First-principles data

1. barium scandium oxide Ba3Sc4O9 (R-3m, #166), hole transport: r2SCAN+SOC Seebeck coefficient at 900 K (doping 1e+18 per cm³) 782 μV/K, Seebeck coefficient at 900 K (doping 1e+19 per cm³) 584 μV/K, Seebeck coefficient at 900 K (doping 1e+20 per cm³) 389 μV/K, Seebeck coefficient at 900 K (doping 1e+21 per cm³) 217 μV/K
2. MgZnTe2 (P3m1), electrons: HSE06+SOC highest power factor over relaxation time (300 K) 1.6 ×10¹⁰ W/(m K² s), highest power factor over relaxation time (600 K) 5.2 ×10¹⁰ W/(m K² s), highest power factor over relaxation time (900 K) 18 ×10¹⁰ W/(m K² s)
3. barium manganese titanium oxide Ba3Mn2TiO9 (P6_3/mmc, #194): r2SCAN+U and HSE06 highest polar longitudinal frequency 706 cm-1
4. pilsenite (Bi4Te3) (R-3m): r2SCAN+rVV10 (remark: without LO-TO splitting) top optical phonon 138 cm⁻¹ [observed: Bi4Te3 (R-3m): highest zone-centre phonon = 132.2 cm⁻¹ (film, 50 nm, Raman)]
5. ZrOS (P2_13, #198), hole transport: r2SCAN+SOC Seebeck coefficient at 600 K (doping 1e+18 per cm³) 671 μV/K, Seebeck coefficient at 600 K (doping 1e+19 per cm³) 473 μV/K, Seebeck coefficient at 600 K (doping 1e+20 per cm³) 282 μV/K, Seebeck coefficient at 600 K (doping 1e+21 per cm³) 124 μV/K
6. Cu2InGaTe4 (I-42m), at 600 K: r2SCAN+rVV10 cubic forces at classical thermal displacements percent of harmonic 30, four phonon percent of heat carrying phonons scattering 28, tunnelling percent of conductivity 3
7. CuAu-type In0.5Ga0.5As: r2SCAN+rVV10 highest mode slope 4.3 cm-1/GPa, highest mode Gruneisen parameter 1.17, least Gruneisen parameter of modes from 50 cm-1 -1.6, bulk modulus 66 GPa
8. Ba-Sn compound BaSn (Cmcm, #63): PBEsol+SOC plasma energy 1.8 eV, root mean square Fermi speed 0.38 ×10⁶ m/s, coupling weighted logarithmic mean phonon energy 8.1 meV, coupling weighted root mean square phonon energy 9.9 meV, lambda times mean square phonon energy 18 meV², phonon energy below which half of lambda lies 8.6 meV
9. Y2Zr2O7 (Fd-3m), holes: r2SCAN+SOC highest power factor over relaxation time (300 K) 43 ×10¹⁰ W/(m K² s), highest power factor over relaxation time (600 K) 59 ×10¹⁰ W/(m K² s), highest power factor over relaxation time (900 K) 59 ×10¹⁰ W/(m K² s)
10. Rb2Sr2(CO3)3 (I213): DFT-HSE06 electronic permittivity 2.46, refractive index 1.57, birefringence 0.000, reflectance below the gap 0.049, electronic polarisability 18.6 Å³ per formula unit
11. Ca-Cu-Al compound CaCu4Al (Cmmm, #65): DFT-r2SCAN plasma energy 6.9 eV, root mean square Fermi speed 0.78 ×10⁶ m/s, states of both spins at Fermi level 0.46 per eV per atom, electron phonon coupling lambda 0.34, transport electron phonon coupling 0.35, phonon energy below which half of the transport coupling lies 16 meV
12. In2Te2S (I4_1md, #109): HSE06+SOC undoped Seebeck coefficient (900 K) 164 μV/K
13. AlSr2GeP (P2_1/m, #11), temp. 600 K: r2SCAN+rVV10 lattice thermal conductivity (a) 0.92 W/(m K), lattice thermal conductivity (b) 2.1 W/(m K), lattice thermal conductivity (c) 0.80 W/(m K)
14. scandium indium chromium oxide ScIn2CrO6 (R3, #146): r2SCAN+U rms displacement at 298 K (Sc, c) 0.065 Å, rms displacement at 298 K (Sc, perpendicular to c) 0.063 Å, rms displacement at 298 K (In, c) 0.068 Å, rms displacement at 298 K (In, perpendicular to c) 0.061 Å, rms displacement at 298 K (Cr, c) 0.058 Å, rms displacement at 298 K (Cr, perpendicular to c) 0.055 Å
15. Sr3BN3 (P4/mmm, #123), temp. 300 K: DFT-r2SCAN frequency below which heat is carried in 100 nm grains (50%) 90 cm-1, frequency below which heat is carried in 100 nm grains (90%) 262 cm-1
16. silver copper indium sulfide AgCuIn2S4 (I-4, #82): DFT-r2SCAN highest polar longitudinal frequency 340 cm-1